First-principles data

formula, space group, theory, V/N [Å³ per atom], expt.
Zr2Ru5SiB2, P4/mbm, r2SCAN, 13.1, -
GaRhSe3, P2_1/m, r²SCAN+rVV10, 22.7, -
LaNi4B, P6/mmm, r2SCAN, 12.9, volume 13.90 Å³/atom (diffraction)
K4Sr2SnP4, Cc, r²SCAN+rVV10, 30.4, -
La2ZnCoO6, R-3, r²SCAN+U, 11.6, -
LiCe3Pa3S8, R-3m, r2SCAN, 23.8, -
Ti2CuAs3, P-4m2, r2SCAN, 16.1, -
V5Ga3, I4/mcm, r2SCAN, 14.1, -
Y2Re3Si5, P4/mnc, r2SCAN, 16.5, -
Mg4IrZn, I4/mcm, r2SCAN, 19.1, -
YMg7Zn5, Imm2, r2SCAN, 19.0, -
Ba8Pd2Pt, C2/m, r2SCAN, 47.1, -